Simulation summary

Within r2SCAN+D3, Pb$_{2}$VO$_{2}$(SeO$_{3}$)$_{2}$Cl (space group P2$_{1}$) is found to have a computed E$_{gap}$ of 1.53 eV. In the lab, Pb2VO2(SeO3)2Cl (monoclinic) shows a band gap of 2.41 eV.
hexagonal Sc3In (space group P63/mmc) was studied in DFT-LDA, where its magnetic moment equals 0.21 μB/atom. Experiment gives it a saturation moment per atom of 0.0413 μB.
Within HSEsol, ScCu2 (space group I4/mmm) is found to have an E$_{form}$ of -0.26 eV atom⁻¹.
Within PBE+U, LiMgVO$_{4}$ (space group Cmcm) is found to have a lattice parameter a of 5.694 Å, a b-axis lattice constant of 8.669 Å and a c-axis length of 6.284 Å. Experimentally, it has a = 5.628, b = 8.612, c = 6.238 Å (293 K, diffraction, on the paper's own axes).
Within HSE06 hybrid DFT, hübnerite (manganese tungstate) (at the r2SCAN+D4 geometry) (remark: on the structure from r²SCAN+D4, of the electrons alone, at long wavelengths) is found to have an index of refraction of 2.22 and a linear birefringence of 0.159. In experiments on MnWO4 (P2/c), the refractive index is 2.22 (huebnerite, at 589 nm) and the size of the birefringence is 0.13 (hübnerite, single crystal, at 589 nm).
Within optB86b-vdW, CsSmCdSe$_{3}$ (space group Cmcm) is found to have an E$_{form}$ of -1.40 eV atom⁻¹.
delafossite copper gallium oxide was studied in DFT (PBEsol), where its E$_{form}$ equals -1.38 eV atom⁻¹.
Within DFT (PBE), ferric selenite (Fe$_{2}$(SeO$_{3}$)$_{3}$) (space group P6$_{3}$/m) is found to have an atomic volume of 15.4 Å3/atom. In the lab, Fe2(SeO3)3 (P63/m) shows a volume of 14.04 Å³/atom (293 K, diffraction).